Simulation summary

TiVGe [I4/mmm], +1% uniaxial strain along [100], other dimensions held by DFT-HSE06 => calculated band-gap energy 0.00 eV
CaMnSn [P4/nmm] by DFT-r2SCAN (remark: not the ground state) => D_calc 4.611 g cm⁻³, mean nearest-neighbor separation 2.987 Å, unit-cell parameter a 4.533 Å, c 7.492 Å, ⟨dNN⟩ (Mn site, 4-fold coordination) 2.831 Å; vs observed: a = 4.484, c = 7.507 Å (diffraction)
trigonal CdPb2STe2 [P-3m1] by r2SCAN0 => calculated minimum direct energy gap 2.024 eV
tetragonal Zr3GeO8 [I-42m], +2% (110) biaxial strain by PET-MAD-S 1.6 (machine-learned potential) => energy relative to the unstrained structure 9.778 meV/atom, average in-plane normal stress (+ tensile, − compressive) 6.704 GPa
tetragonal CoCd4 [I4/m], +0.75% (001) biaxial strain by HSEsol => DOS near EF (about ±0.2 eV) 0.253 states/eV per atom, energy relative to the unstrained structure 0.603 meV/atom, average in-plane normal stress (+ tensile, − compressive) 0.678 GPa
tetragonal RhFeBaP2 [I-4m2] by DFT-r2SCAN => formation energy -0.92 eV/atom
tetragonal Pd8B3C [P422], at the lattice parameters of Co8B3C by HISS => DOS near EF (about ±0.4 eV) 0.240 states/eV per atom
hexagonal Ti2ScB6 [P6/mmm] by PET-OMat-S (machine-learned potential) => bulk modulus B0 219 GPa
Cs4BaSr3Bi4 [I-42m], +1.6% biaxial strain in the (001) plane by DFT-r2SCAN => lowest zone-center optical phonon frequency (negative if imaginary) 22.95 1/cm
BaIn2TeSe3 [C2] by MACE-MPA-0 (machine-learned potential) => average volume per atom 34.8 A^3/atom
In7P2As2Sb3 [R3m], +1.2% uniaxial strain along [0001] by DFT-r2SCAN => lowest zone-center optical phonon frequency (negative if imaginary) 22.97 1/cm
LuCoBN [P4/nmm], on the lattice of YCoBN by DFT-PBEsol => DOS near EF (about ±0.2 eV) 0.250 states/eV per atom
monoclinic ZrAg2K2Se4 [C2/m] by DFT-PBEsol (remark: without LO-TO splitting) => highest-frequency Γ mode without LO–TO splitting 203 1/cm
orthorhombic Zr2CaSrO6 [Imm2], at the lattice parameters of SrCaTi2O6 by DFT-PBEsol (remark: without LO-TO splitting) => highest-frequency Γ mode without LO–TO splitting 932 1/cm
triclinic GaRb2CsF6 [P-1] by DFT-r2SCAN (remark: doubtful) => harmonic average of the effective mass of holes over crystal directions 4.599 mₑ
cubic Sn3In5Ni4 [P-43m] by DFT-PBEsol => average volume per atom 19.2 A^3/atom